First-principles data

At the PBE level, beryllium cadmium oxide (BeCdO2) (P3m1, no. 156) shows a formation energy of -1.53 eV/atom.

At the PET-OMAD-S (machine-learned potential) level, InBiGaAlSb4 (Aem2, no. 39) shows a highest Γ-point phonon frequency of the simulation cell of 286.2 cm^-1 and an E − E(I-4 ordering) of -0.647 meV atom⁻¹.

According to PBEsol, hafnium molybdenum oxide (HfMoO4) (P4/mmm, no. 123) (remark: not the ground state) has a maximum local spin moment of 1.731 μ_B.

According to PBEsol, zirconium germanide (Zr10Ge7) (P-31m, no. 162) has a formation energy of -0.90 eV/atom.

According to PBE, Pb2SO5 (C2/m) (-3% uniaxial strain along [010], other dimensions held) has an effective mass of electrons of 0.57 mₑ.

Measurements on AlN (F-43m) find a highest zone-centre phonon of 646 cm⁻¹ (film, infrared spectroscopic ellipsometry). According to LDA, aluminum nitride (AlN) (remark: without LO-TO splitting) has a highest Γ-point phonon frequency of 731 cm^-1.

Experiment gives SiO2 (P41212) a volume of 14.27 Å³/atom (diffraction). At the LDA level, α-cristobalite SiO2 shows a volume per atom of 13.8 Å³ per atom.

At the PW91 level, indium gallium nitride (InGa2N3) (Cm, no. 8) (-3% uniaxial deformation along [010]) shows an effective mass of electrons of 0.07 mₑ.